First-principles data

Compound & Symmetry & Case & experimental value & Theory & Remark & Result \\
\hline
Ti$_4$Nb$_4$Zn (100) surface & I4/mmm & 18.7 Å film & - & r2SCAN meta-GGA & - & N(E) within ~0.2 eV of E$_F$ 1.208 states/eV per atom \\
SiC2N4 & Pn-3m & Li substituting for C, 1 in 16 & - & DD-RSH-CAM & doubtful & theoretical largest spacing between adjacent energy levels near the Fermi level 2.932 eV \\
Nb$_2$Mo$_3$Si$_{10}$ (010) surface & Fmmm & 8.0 Å film & - & optB88-vdW & - & electron work function 4.36 eV \\
Ti$_2$VMoC$_4$ (11$\bar{2}$0) surface & R3m & 4.5 Å film & - & r2SCAN+SOC & doubtful: it includes the strain energy of another functional's geometry & surface formation energy 3.39 J/m2 \\
YZrSb & I4/mmm & - & a = 4.245 Å (powder X-ray diffraction) & r2SCAN meta-GGA & - & lattice constant a 4.277 angstrom; length of lattice vector c 16.65 angstrom \\
V$_3$WRu$_2$ & Cmmm & - & - & r2SCAN meta-GGA & - & ΔE$_f$ -0.28 eV per atom \\
CsNaPtAs2 & Cmcm & - & - & PET-OMat-S+D3(BJ) (machine-learned potential) & doubtful: it relaxed to a cell whose proportions differ from the given one's by over 8% & ΔE$_f$ -0.42 eV per atom \\
MoWS$_2$Te$_2$ & P$\bar{6}$m2 & molybdenum-site chromium (Cr$_{\mathrm{Mo}}$), 1 in 4 & - & SevenNet-l3i5 (machine-learned potential) & doubtful: it includes the strain energy of another functional's geometry & substitution energy 0.62 eV \\
MnAg$_3$S$_4$ (100) surface & I$\bar{4}$2m & 5.6 Å film & - & DFT-LDA & - & total magnetic moment per atom 0.25 μB/atom \\
Pd$_2$Si & P31m & palladium-site cadmium (Cd$_{\mathrm{Pd}}$) (11-fold site), 1 in 18 & - & HSE06 hybrid DFT & - & N(E) within ~0.4 eV of E$_F$ 0.119 states/eV per atom \\
KTiPSe$_5$ (001) surface & C2/m & 13.1 Å film & - & DFT-LDA & - & theoretical band-gap energy 0.92 eV \\
GeSeO & P31 & - & - & HSE06 hybrid DFT & - & theoretical band-gap energy 2.53 eV \\
Te$_3$SeO$_8$ & Pm & - & - & HSE06+D3 & doubtful: the cell and its end members may not have kept one structure & E$_{mix}$ (ref. SeO$_2$ and TeO$_2$, both Pmc21) 0.692 meV/atom \\
Zr4VN4 & I4/m & (110) surface, 9.8 Å film & - & r2SCAN+rVV10 & - & electron work function 2.68 eV \\
Cu3ZnAl2 & Imma & (001) surface, 6.3 Å film & - & HSE06 hybrid DFT & doubtful & N(E) within ~0.2 eV of E$_F$ 0.202 states/eV per atom \\
BaPd$_2$Ga & Pmmn & - & - & r2SCAN-L & - & N(E) within ~0.4 eV of E$_F$ 0.382 states/eV per atom \\